Calculated properties

Task: estimate the DFT (r2SCAN) result for Dy2CuGe4O12 in P-1.
Answer: incompressibility 103 GPa

Q: What does DFT (r2SCAN) give for In3NiY3Ge2 in P-62m?
A: The incompressibility is 81 GPa.

Task: estimate the DFT (r2SCAN) result for GaYCa in Pnma.
Answer: incompressibility 32 GPa

Task: estimate the DFT (r2SCAN) result for CuNi3La2As4 in P-4m2.
Answer: incompressibility 118 GPa

Task: estimate the DFT (r2SCAN) result for RhAg3F8 in C222.
Answer: incompressibility 32 GPa

Task: estimate the DFT (r2SCAN) result for Rh4Zr3 in R-3.
Answer: incompressibility 181 GPa

Task: estimate the DFT (r2SCAN) result for Sc6P2Se3S in C2/m.
Answer: incompressibility 94 GPa

Q: What does DFT (r2SCAN) give for Nb2O3 in R-3?
A: The incompressibility is 155 GPa.

Q: What does r2SCAN+U give for FeMg10O11 in P-1?
A: The incompressibility is 168 GPa.

Q: What does DFT (r2SCAN) give for Cu2Sr4O7 in P21/c?
A: The incompressibility is 106 GPa.

Q: What does DFT (r2SCAN) give for Ba3Sr2Pt in Immm?
A: The incompressibility is 13 GPa.

Q: What does DFT (r2SCAN) give for VTi4Ge3 in I4/mcm?
A: The incompressibility is 145 GPa.

Task: estimate the r2SCAN+rVV10 result for Tl3BrF2 in P21/m.
Answer: incompressibility 19 GPa

Task: estimate the r2SCAN+rVV10 result for Fe2La2I in P63/mmc.
Answer: incompressibility 50 GPa

Q: What does DFT (r2SCAN) give for ZnZr3N in Pm-3m?
A: The incompressibility is 150 GPa.

Q: What does DFT (r2SCAN) give for CaV2O6 in P-31m?
A: The incompressibility is 122 GPa.
Measurements on CaV2O6 (C2/m) find a bulk modulus of 49.1 GPa (powder, high-pressure synchrotron X-ray diffraction).

Task: estimate the DFT (r2SCAN) result for CuNa2As in Cmcm.
Answer: incompressibility 34 GPa

Task: estimate the r2SCAN+U result for MnSr3O5 in I4/mcm.
Answer: incompressibility 90 GPa

Task: estimate the DFT (r2SCAN) result for InPdIrHf in F-43m.
Answer: incompressibility 187 GPa

Task: estimate the DFT (r2SCAN) result for Zn3Pd2Sr in P6/mmm.
Answer: incompressibility 89 GPa

Task: estimate the DFT (r2SCAN) result for AlCr2 in P-3m1.
Answer: incompressibility 109 GPa

Q: What does DFT (r2SCAN) give for CoCeSi2 in Cmcm?
A: The incompressibility is 119 GPa.

Q: What does DFT (r2SCAN) give for RuFeZr2 in P4/mmm?
A: The incompressibility is 161 GPa.

Task: estimate the r2SCAN+rVV10 result for ordered Ga0.5Al0.5Te in P-6m2.
Answer: incompressibility 26 GPa

Q: What does r2SCAN+rVV10 give for C16H12AgClN2O4S in P-1?
A: The incompressibility is 14 GPa.

Task: estimate the r2SCAN+U+rVV10 result for WTeBr9 in P21/m.
Answer: incompressibility 12 GPa

Task: estimate the DFT (r2SCAN) result for Fe3Ta4 in P6/mmm.
Answer: incompressibility 199 GPa

Task: estimate the r2SCAN+U result for FeInAs2O8 in I-4m2.
Answer: incompressibility 161 GPa

Task: estimate the DFT (r2SCAN) result for RhLa2Ge6 in P-3m1.
Answer: incompressibility 85 GPa

Task: estimate the DFT (r2SCAN) result for AlV7 in R-3m.
Answer: incompressibility 126 GPa

Q: What does DFT (r2SCAN) give for NbTiGe2Sb2 in P4mm?
A: The incompressibility is 119 GPa.

Q: What does DFT (r2SCAN) give for Co3Fe in I4/mmm?
A: The incompressibility is 202 GPa.